We ran r2SCAN meta-GGA on RuIn3 [P42/mnm] (+3% biaxial strain in the (110) plane) and found that its energy relative to the unstrained structure is 20.74 meV/atom and its direction-averaged in-plane stress σip (positive for tension) is 4.743 GPa.
We ran MGGAC on Co2AlSn2 intermetallic [P-3m1] (+2% biaxial strain in the (10-10) plane, other dimensions held) and found that its DOS near EF (about ±0.2 eV) is 0.347 states/eV per atom.
When WMoO6 (tungsten molybdenum oxide) [R3m] (-1% biaxial strain in the (0001) plane) is calculated with HSE06 hybrid DFT (remark: doubtful), the directionally averaged hole effective mass (harmonic mean) is 1.581 m_0.
We ran LAK on LaYGeN2O2 [P3m1] and found that its V/N is 18 Å^3/atom.
Measurements on Sb2O3 (phase not stated) find a formation enthalpy of -168.4 kcal/mol (298 K). We ran optB88-vdW on Sb2O3 [Pmmn] and found that its ΔHf is -1.3 eV/atom.
When Rh2GaAs (rhodium gallium arsenide) [Pmc21] is calculated with DFT (PBEsol) (remark: without LO-TO splitting), the ω_max(Γ) is 264 1/cm.
We ran MACE-MPA-0 (machine-learned potential) on Zr4FeNiSb2 (zirconium iron nickel antimonide) [Pm] (remark: without LO-TO splitting) and found that its ω_max(Γ) is 184 1/cm.
When Cd2SSe [R3m] is calculated with HSE06 hybrid DFT, the calculated Eg^dir is 0.632 eV.
When Pb2ScBiO6 (lead scandium bismuth oxide) [Fm-3m] is calculated with DFT-LDA, the V/N is 14 Å^3/atom.
When Mn2PtAl3 intermetallic [Pmmm] (spins up-up-down-down) is calculated with HSE06 hybrid DFT, the DOS near EF (about ±0.4 eV) is 0.295 states/eV per atom and the largest local magnetic moment (spin contribution) is 3.345 μB.
Experimentally, ScAu (Pm-3m) has a volume of 19.14 Å³/atom (diffraction). When ScAu [Pm-3m] is calculated with SCAN, the V/N is 19 Å^3/atom.
When Mg2V2O7 [P-1] (+1% uniaxial strain along [010], other dimensions held) is calculated with r2SCAN meta-GGA, the energy relative to the unstrained structure is 0.544 meV/atom and the σ (uniaxial, tension positive) is 1.392 GPa.
We ran r2SCAN meta-GGA on Sc3As2Se [C2/m] (C2/m order) and found that its calculated density is 4.897 g/cm3, its mean nearest-neighbour (NN) spacing is 2.713 Å, its a is 6.712 Å, its b-axis length is 11.61 Å, its c-axis length is 6.713 Å and its angle between the a and c axes of the conventional cell is 109.5 degrees.
We ran DFT (PBEsol) on CuCo2Sn2 [Pmma] and found that its a is 5.168 Å, its b-axis length is 4.066 Å, its c-axis length is 7.077 Å, its calculated density is 9.353 g/cm3, its mean nearest-neighbour (NN) spacing is 2.529 Å and its shortest bond length from Sn to its first coordination sphere is 2.507 Å.
When CrAlF6 (chromium aluminum fluoride) [P4/mmm] (spins 120° spiral) is calculated with PBEsol+U, the magnetic moment is 0.0 Bohr magnetons per atom.
We ran PET-OMat-S+D3(BJ) (machine-learned potential) on Al5InSb2As4 [P3m1] (remark: without LO-TO splitting) and found that its ω_max(Γ) is 372 1/cm.